Simulation summary

| Formula | Symmetry | System | Functional | Remark | Volume [A^3/atom] | measured |
|---|---|---|---|---|---|---|
| SnBiTe₃ | No. 148 | - | HSE06+D3 | - | 35.7 | - |
| Fe5CoNi2 | I4/mmm | -1% biaxial strain in the (001) plane | MEAM (force field) | - | 11.5 | - |
| PtF4 | I41md | +0.75% uniaxial strain along [110] | PBEsol | - | 13.0 | unstrained PtF4 (Fdd2): volume = 12.71 Å³/atom (293 K, diffraction) |
| Na2PtS2 | Immm | +1.6% uniaxial strain along [010] | PBEsol | - | 19.9 | - |
| rock-salt YN | - | under biaxial strain of -1.6% in the (110) plane | MACE-MPA-0+D3(BJ) (machine-learned potential) | - | 14.2 | unstrained YN (Fm-3m): volume = 14.50 Å³/atom (diffraction) |
| ZrTi4Co | P4/mmm | - | r2SCAN | - | 16.8 | - |
| CsSnBiBr₆ | No. 149 | - | PBEsol | - | 42.8 | - |
| La₆Sn₃N₂ | No. 139 | - | MACE-MPA-0 (machine-learned potential) | - | 29.6 | - |
| CsRbMnCl4Br2 | I-4m2 | - | PBEsol | - | 28.8 | - |
| tetragonal YNbO₄ | No. 88 | under biaxial strain of -2% in the (001) plane | PBEsol | - | 11.8 | unstrained YNbO4 (C2/c): volume = 12.22 Å³/atom (diffraction) |
| CrVO4-type InVO₄ | - | at p = 15 GPa | PET-MAD-S 1.6+D3(BJ) (machine-learned potential) | - | 10.7 | InVO4 (Cmcm) at ambient pressure: volume = 13.53 Å³/atom (diffraction) |
| PbMgSe₂ | No. 123 | - | PBEsol | - | 24.9 | - |
| InAl₃N₃Sb | No. 8 | - | HSE12s | - | 16.1 | - |
| Sr₃RuFe₂O₉ | No. 164 | under biaxial strain of -0.5% in the (11-20) plane | PET-OMat-S (machine-learned potential) | - | 12.3 | - |
| TlCrO2Cl2 | Pmm2 | spins ferromagnetic | r2SCAN+rVV10 | - | 18.1 | - |
| FeNi₅ | No. 65 | uniaxial strain ε = +1.5% along [001] | PBEsol | - | 10.6 | - |
| MoW₅Ir₄Ni₂ | No. 8 | under biaxial strain of +2.4% in the (001) plane | PET-OMAD-S (machine-learned potential) | - | 14.6 | - |
| VW | No. 65 | - | MACE-MPA-0 (machine-learned potential) | - | 14.9 | - |
| Sn₂FeTe₂F₂ | No. 115 | - | PBEsol | - | 21.3 | - |
| SrMg4O5 | C2/m | +1.5% biaxial strain in the (001) plane | r2SCAN | - | 11.4 | - |
| Ti₄CoCu₈Al₃ | No. 123 | under biaxial strain of -1.6% in the (001) plane | EAM (force field) | doubtful: it relaxed to a cell whose proportions differ from the given one's by over 8% | 14.3 | - |
| Y₂Co₂CIn₂ | No. 12 | at p = 2.5 GPa | PET-OMat-S (machine-learned potential) | - | 18.4 | - |
| Sn₂SeSO₁₀ | No. 5 | - | HSE06 | - | 13.9 | - |
| Pd4FeNi4 | I4/mmm | - | PBEsol | - | 12.5 | - |